First-principles data

hexagonal FeTa4S8 [P63/mmc] by DFT-r2SCAN => atomic volume 18 Å³ per atom
rhombohedral Sc2Mg2Zn15 [R-3m] by DFT-r2SCAN => atomic volume 15 Å³ per atom
L21 Ni2MnSi by DFT-r2SCAN => atomic volume 11 Å³ per atom
tetragonal SrGaAl [P4/nmm] by DFT-r2SCAN => atomic volume 25 Å³ per atom
Na3CeSm2S6 [C2/m] by DFT-r2SCAN => atomic volume 24 Å³ per atom
Fr2CrAs2 [Ibam] by r2SCAN+rVV10 => atomic volume 37 Å³ per atom
triclinic C14H8Br2N2O2Re [P-1] by r2SCAN+rVV10 => atomic volume 12 Å³ per atom
orthorhombic Ca3Ga3Ge2 [Cmcm] by DFT-r2SCAN => atomic volume 23 Å³ per atom
monoclinic FePdAs6 [C2/m] by DFT-r2SCAN => atomic volume 19 Å³ per atom
MgNi5P2 [Immm] by DFT-r2SCAN => atomic volume 12 Å³ per atom
monoclinic Ti4Mo2Ga3C3 [C2/c] by DFT-r2SCAN => atomic volume 13 Å³ per atom
triclinic C5H8N12O5 [P-1] by r2SCAN+rVV10 => atomic volume 9 Å³ per atom [lab value: volume = 9.91 Å³/atom (296 K, diffraction)]
trigonal Rb3AcBi2O6 [P-3m1] by DFT-r2SCAN => atomic volume 23 Å³ per atom
tetragonal Cs2ZrBr5Cl [I4mm] by r2SCAN+rVV10 => atomic volume 34 Å³ per atom
PrBe13 [Fm-3c] by DFT-r2SCAN => atomic volume 10 Å³ per atom
tetragonal Ti4CrZn3 [P4/mmm] by DFT-r2SCAN => atomic volume 15 Å³ per atom
orthorhombic Ca6MgAu2 [Immm] by DFT-r2SCAN => atomic volume 32 Å³ per atom
TaRuAs [P-6m2] by DFT-r2SCAN => atomic volume 15 Å³ per atom
La3Ni7Ag2 [R-3m] by DFT-r2SCAN => atomic volume 16 Å³ per atom
Na8OBr3Cl3 [R-3m] by r2SCAN+rVV10 => atomic volume 24 Å³ per atom
NaTlNpF6 [P-31c] by r2SCAN+U => atomic volume 20 Å³ per atom
tetragonal EuAu2GaAl [P4/nmm] by DFT-r2SCAN => atomic volume 21 Å³ per atom
monoclinic Hg2OI [C2/c] by r2SCAN+rVV10 => atomic volume 25 Å³ per atom [lab value: volume = 25.21 Å³/atom (diffraction)]
tetragonal Nd10Au3As8O10 [I4/m] by DFT-r2SCAN => atomic volume 20 Å³ per atom
tetragonal ScRhAu2 [I4/mmm] by DFT-r2SCAN => atomic volume 17 Å³ per atom
monoclinic Ti4NSe5 [C2/m] by DFT-r2SCAN => atomic volume 18 Å³ per atom
orthorhombic Y6Rh2Zn [Immm] by DFT-r2SCAN => atomic volume 25 Å³ per atom
tetragonal Ca5CuAg4 [P4/mmm] by DFT-r2SCAN => atomic volume 24 Å³ per atom
hexagonal LiSr2CuAs2 [P-6m2] by DFT-r2SCAN => atomic volume 23 Å³ per atom
hexagonal Ra2(NO3)(OH)3 [P-62m] by DFT-r2SCAN => atomic volume 14 Å³ per atom
orthorhombic Cu2MnCr3S8 [Pmna] by DFT-r2SCAN => atomic volume 17 Å³ per atom
orthorhombic TaCrAl [Imma] by DFT-r2SCAN => atomic volume 15 Å³ per atom